Within DFT (r2SCAN), SnAlAg₂ [P4/mmm] is found to have a formation energy from the elements of 0.14 eV atom⁻¹.
AuAg₂SbTe₄ [I4̄2m] was studied in HISS, where its volume equals 32.5 Å^3/atom.
Within HSEsol, SnGeO₄ [Cmmm] (remark: without LO-TO splitting) is found to have a maximum zone-center phonon frequency (no LO-TO splitting) of 839 cm^-1.
Ag₂BaSiSe₂Te₂ [C2] was studied in rev-vdW-DF2, where its conduction-band effective mass equals 0.17 m0.
Within MS1, YScCS [P-6m2] is found to have a volume of 17.4 Å^3/atom.
Zn₃CdS₃Te [P3m1] was studied in hybrid DFT (HSE06), where its calculated band gap E_g equals 1.13 eV.
Within DFT-PBEsol, In₂Ag₆Ca₃Sr [Pm] is found to have a formation energy from the elements of -0.33 eV atom⁻¹.
Within r2SCAN+rVV10, PtSnTaS₆ [Cm] is found to have a DOS near E_F (about ±0.2 eV) of 0.405 states/eV per atom.
Sr2Ta2O7 [Cmcm] (+3.38% shear strain between [100] and [001]) was studied in DFT (r2SCAN), where its strain-induced change in total energy equals 5.308 meV per atom and its shearing stress equals 3.591 GPa.
Within DFT (r2SCAN), Co₂NbB₂ [I4/mmm] is found to have a ρ(300 K) of 13.4 μΩ-cm.
Ni₂CoMgC [P4/mmm] was studied in PET-OMat-S (machine-learned potential) (remark: without LO-TO splitting), where its maximum zone-center phonon frequency (no LO-TO splitting) equals 620 cm^-1.
Ir₂CoSi₆ [P3̄m1] was studied in PET-OMat-S (machine-learned potential), where its formation energy from the elements equals -0.46 eV atom⁻¹.
Within DFT-PBEsol, Cd₃MgTe₄ [I4̄2m] is found to have a formation energy from the elements of -0.49 eV atom⁻¹.
Pb₅SSe₃Te [I4mm] (-2.25% uniaxial strain along [001]) was studied in DFT (r2SCAN) (remark: without LO-TO splitting), where its maximum zone-center phonon frequency (no LO-TO splitting) equals 198 cm^-1.
Pd₄NbHf [Pmmm] (on the lattice of TaNbPd4) was studied in TM, where its DOS near E_F (about ±0.2 eV) equals 0.635 states/eV per atom.
Zn₂CdSSe₂ [Cm] (+3% uniaxial strain along [100]) was studied in DD-r2SCANH, where its calculated band gap E_g equals 2.40 eV.
Within DFT-PBEsol, Sc₆Sb₂PS₃ [C2/m] is found to have a DOS near E_F (about ±0.4 eV) of 0.416 states/eV per atom and a maximum zone-centre vibrational frequency of the computational cell of 319.6 cm^-1.
Within DFT-PBEsol, Ga₂InBSb₄ [R3m] is found to have a volume of 27.2 Å^3/atom.
CoZr₅ [P4/mmm] (+4.5% shear strain between [100] and [001]) was studied in DFT (r2SCAN), where its calculated band gap E_g equals 0.00 eV.
CoTaGe [P4/nmm] was studied in r2SCAN+SOC, where its DOS near E_F (about ±0.2 eV) equals 0.355 states/eV per atom.
ScTaO4 [I-4m2] was studied in MACE-MPA-0 (machine-learned potential), where its volume equals 13.5 Å^3/atom.
Within DFT (r2SCAN), Mo₂HfN [Cmmm] (on the lattice of HfTi2N) is found to have a DOS near E_F (about ±0.2 eV) of 0.766 states/eV per atom, a mean Fermi speed of 3.396 10⁵ m/s, a Drude ħω_p (rms average over x, y and z) of 4.936 eV and a ρ_0λ averaged over transport directions of 8.992 10⁻¹⁶ Ω m².
Within DFT (r2SCAN), LaScO2Te [I4mm] is found to have a volume of 19.3 Å^3/atom.
YLu3Zr2P6 [Amm2] (+1.5% biaxial strain in the (010) plane, other dimensions held) was studied in DFT-PBEsol (remark: without LO-TO splitting), where its maximum zone-center phonon frequency (no LO-TO splitting) equals 351 cm^-1.
Within PBEsol0+SOC, CdB₂O₄ [Cccm] (+1.6% uniaxial strain along [100]) is found to have a calculated band gap E_g of 5.58 eV.
Al₂Ru₃Ta [P4/mmm] was studied in HISS, where its frequency of the lowest Γ-point optical mode (negative values denote imaginary frequencies) equals 99.32 cm^-1.
Within DFT (r2SCAN), Na2In2SiGe3O12 [P1] is found to have a low-frequency dielectric constant of 8.2.
Within DFT (LDA), CdScLaLi [F4̄3m] is found to have a volume of 23.9 Å^3/atom.
Within DFT-PBEsol, Ga₆AuLa [P4/mmm] (at 15 GPa) (remark: without LO-TO splitting) is found to have a maximum zone-center phonon frequency (no LO-TO splitting) of 313 cm^-1.
Within DFT (r2SCAN), ZnMg₂PbSe₄ [Pm] is found to have a frequency of the lowest Γ-point optical mode (negative values denote imaginary frequencies) of 29.75 cm^-1.
Within r2SCAN+D3(BJ)-ATM, CdO [Pm-3n] is found to have a volume of 19.9 Å^3/atom. When CdO (Fm-3m) is measured, the volume is 12.95 Å³/atom (diffraction).
Within DFT (r2SCAN), alpha-PbO2-type SnO₂ [Pbcn] is found to have a volume of 11.9 Å^3/atom. Experimentally, SnO2 (P42/mnm) has a volume of 11.91 Å³/atom (diffraction).